Pt2TaSi (Pmc21, no. 26)
functional: GGA-PBE
distance from platinum to the furthest atom in its first coordination sphere: 2.998 Å

α-germanium selenide (Pnma, no. 62)
functional: HSE06@PBE
calculated Eg^dir: 1.460 eV
lab value: smallest direct gap 1.15 eV (single crystal, room-temperature absorption)